PBEsol run on NiAgZn4 intermetallic in C2/m, (100) face, film thickness 8.6 Å (remark: doubtful) finished: density of states within about 0.2 eV of the Fermi energy = 0.356 states/eV per atom
r2SCAN run on Rh4Al in I4/m finished: density of states within about 0.2 eV of the Fermi energy = 0.943 states/eV per atom
PBEsol run on Ru3Ir intermetallic in P-6m2, (11-20) face, film thickness 6.7 Å finished: density of states within about 0.2 eV of the Fermi energy = 1.282 states/eV per atom
HISS run on NbPtSi (niobium platinum silicide) in Pnma, (010) face, film thickness 9.5 Å finished: density of states within about 0.2 eV of the Fermi energy = 0.460 states/eV per atom
HSE06 run on La3Rh2In3 intermetallic in C2/m, (010) face, film thickness 7.2 Å finished: density of states within about 0.2 eV of the Fermi energy = 0.582 states/eV per atom
r2SCAN run on Mg3La3PdAu2 intermetallic in P-62m, (10-10) face, film thickness 6.7 Å finished: density of states within about 0.2 eV of the Fermi energy = 0.820 states/eV per atom
PBEsol run on PtPdSi2 (platinum palladium silicide) in P2_1/m, (010) face, film thickness 7.1 Å finished: density of states within about 0.2 eV of the Fermi energy = 0.364 states/eV per atom
r2SCAN run on ScRu4Sn3 in I4/mmm finished: density of states within about 0.2 eV of the Fermi energy = 0.184 states/eV per atom
BEEF-vdW run on Pd3In2As (palladium indium arsenide) in Cmc2_1, (100) face, film thickness 5.8 Å (remark: doubtful: the cells may differ in a second way, such as a distortion that only some of them made, so their differences needn't come from the stated change) finished: density of states within about 0.2 eV of the Fermi energy = 0.523 states/eV per atom
r2SCAN run on RhSn in P63/mmc, (11-20) surface, 7.8 Å film finished: density of states within about 0.2 eV of the Fermi energy = 0.355 states/eV per atom
OFR2 run on rock-salt neptunium monotelluride finished: density of states within about 0.2 eV of the Fermi energy = 2.404 states/eV per atom, Fermi velocity averaged over the Fermi surface = 1.288 10⁵ m/s, spin polarisation of the electronic states near the Fermi level = 78.79 %, largest single-site spin moment (m_max) = 4.068 Bohr magnetons
WC run on Ca2LaZn3 intermetallic in P4/mmm, (110) face, film thickness 10.2 Å finished: density of states within about 0.2 eV of the Fermi energy = 0.863 states/eV per atom
WC run on NbPd4 intermetallic in I4/m, (100) face, film thickness 15.6 Å finished: density of states within about 0.2 eV of the Fermi energy = 0.682 states/eV per atom
HSEsol run on γ′-trinickel aluminide finished: density of states within about 0.2 eV of the Fermi energy = 0.220 states/eV per atom, spin polarisation of the electronic states near the Fermi level = 10.09 %, largest single-site spin moment (m_max) = 0.506 Bohr magnetons; vs measured: ordered moment = 0.075 μB (cubic Cu3Au type (L1_2), for Ni, magnetisation)
PBEsol run on IrPtGe4 (iridium platinum germanide) in I4_1/amd, (110) face, film thickness 8.4 Å (remark: doubtful) finished: density of states within about 0.2 eV of the Fermi energy = 0.444 states/eV per atom
PBEsol run on Ti4NbGe3 (titanium niobium germanide) in I4/mcm, (101) face, film thickness 6.8 Å finished: density of states within about 0.2 eV of the Fermi energy = 1.065 states/eV per atom